Mg5Rh4Ga2 intermetallic [P-1], (001) surface, 22.4 Å film / LDA (remark: doubtful: it includes the strain energy of another functional's geometry) / surface energy per unit area: 1.92 J/m^2
IrRh intermetallic [R-3m], Cu(Ir), 1 in 16 / r2SCAN (remark: doubtful) / substitutional energy: 0.16 eV
Ti3Pb [Cmcm] / r2SCAN / density of states within about 0.4 eV of the Fermi energy: 1.127 states/eV per atom
Zr4P3S [R-3m] / r2SCAN / lattice parameter a: 3.732 Å / unit-cell edge length c: 36.89 Å
Ir2PtNiAl4 intermetallic [P4mm], Zn(Ir) (8-fold site), 1 in 8 / PBEsol / density of states within about 0.4 eV of the Fermi energy: 0.306 states/eV per atom
Mg6ZnGa intermetallic [I4/mmm], Li(Ga), 1 in 5 / rVV10 (remark: doubtful: it includes the strain energy of another functional's geometry) / substitutional energy: -0.01 eV
Mo2Se3Te [Pm], 2D form, 2 layers / rMS-RPBEl (remark: doubtful) / vacuum work function: 5.05 eV
PdCr2Te4 (palladium chromium telluride) [I41/amd], Ni(Cr), 1 in 8 / r2SCAN / substitutional energy: 0.50 eV
Pt2PdAu9 intermetallic [P4/mmm], v(Pt)^{0}, 24-atom cell / PBEsol / density of states within about 0.4 eV of the Fermi energy: 0.391 states/eV per atom
MgZn2Se2Te [Imm2], (100) surface, 6.2 Å film / HSE06 / surface energy per unit area: 0.34 J/m^2
Na2AlGaP2H2 [Cm] / PBEsol+D3(BJ) (remark: doubtful: it includes the strain energy of another functional's geometry) / ΔH_mix relative to NaAlPH (P63mc) and NaGaPH (P63mc): 1.306 meV/atom
GaAlN2 (gallium aluminum nitride) [Cm] / PBEsol / formation energy: -1.07 eV/atom
LaCsSTe [R3m], (11-20) surface, 4.5 Å film / HSE06 / average nearest-neighbor distance: 3.016 Å / film thickness measured between the outermost atomic centers: 2.964 Å / minimum nearest-neighbour distance: 2.687 Å
MoSSe [Pnnm], Br(Se), 1 in 8 / HSE06+D3(BJ) / calculated largest energy gap near the Fermi level: 0.425 eV / calculated E_LUMO − E_HOMO: 0.000 eV / total spin magnetic moment of the cell: 1 μB / maximum atom-resolved spin moment: 0.410 μB; vs measured: MoSSe (Janus 1H monolayer, P3m1): optical gap 1.75 eV (monolayer, 77 K, photoluminescence)
V7Ru intermetallic [Im-3m], neutral vanadium-on-Ru antisite, 32-atom cell / MS1 / density of states within about 0.4 eV of the Fermi energy: 1.359 states/eV per atom
Ta4Mo3 intermetallic [I4/mmm] / HSE06 / density of states within about 0.4 eV of the Fermi energy: 0.766 states/eV per atom